DFT results

KBa3Pt8 intermetallic (R3m) was studied in r2SCAN, where its volume equals 20.8 Å³ per atom.
Within r²SCAN+rVV10, the potassium gallium antimonide KGaSb4 (Pnma) is found to have a volume of 32.2 Å³ per atom.
Within HSE06, the indium tantalum oxide InTa3O9 (C2/c) is found to have a volume of 19.2 Å³ per atom.
Within r2SCAN, Hf2N2S (Immm) is found to have a volume of 16.6 Å³ per atom.
the manganese nickel arsenide MnNi6As (Fm-3m) was studied in r2SCAN, where its volume equals 11.2 Å³ per atom.
Within r2SCAN, BaCuGa intermetallic (P213) is found to have a volume of 25.6 Å³ per atom.
the bismuth tantalum oxide Bi3TaO7 (P-1) was studied in r2SCAN, where its volume equals 14.9 Å³ per atom.
Within r2SCAN, LuScIr2 intermetallic (P4/mmm) is found to have a volume of 17.6 Å³ per atom.
monoclinic lithium manganese(III) oxide (C2/m) was studied in r²SCAN+U, where its volume equals 9.2 Å³ per atom. In experiments on LiMnO2 (Pmmn), the volume is 9.26 Å³/atom (diffraction).
Within r2SCAN, barium sulfite (P21/m) is found to have a volume of 16.4 Å³ per atom.
Within r²SCAN+U, Zn2Fe(PO4)2 (P21/c) is found to have a volume of 12.5 Å³ per atom.
Within r²SCAN+rVV10, the scandium indium oxide Sc3InO6 (R-3) is found to have a volume of 12.2 Å³ per atom.
Within r²SCAN+rVV10, potassium tetratitanate (C2/m) is found to have a volume of 13.1 Å³ per atom.
Pb3(BO3)2 (C2/m) was studied in optB86b-vdW, where its volume equals 15.1 Å³ per atom.
Within r2SCAN, ScFe15Pt40 intermetallic (P1) is found to have a volume of 14.8 Å³ per atom.
Within r²SCAN+U, Ni8InB15O32 (P1) is found to have a volume of 8.0 Å³ per atom.
V2MoRu (Fm-3m) was studied in r2SCAN, where its volume equals 13.8 Å³ per atom.
NaAl(CO3)F2 (Imma) was studied in r2SCAN, where its volume equals 12.4 Å³ per atom.
ordered CdTe0.5S0.5 (R3m) was studied in r²SCAN+rVV10, where its volume equals 29.6 Å³ per atom.
Within HSE06, Cu2CdSiS4 (I-42m) is found to have a volume of 19.4 Å³ per atom. Measurements on Cu2CdSiS4 (Pmn21) find a volume of 19.24 Å³/atom (diffraction).
ordered Sc0.5Al0.5N (Pna21) was studied in r2SCAN, where its volume equals 12.1 Å³ per atom.
Within r2SCAN, Mg2HgZnSe4 (I-42m) is found to have a volume of 26.1 Å³ per atom.
Within r²SCAN+D4, Po2TeSe6 (C2/m) is found to have a volume of 29.5 Å³ per atom.
the barium lutetium oxide Ba3Lu4O9 (R3) was studied in r²SCAN+rVV10, where its volume equals 16.0 Å³ per atom. Measurements on it find a volume of 16.24 Å³/atom (diffraction).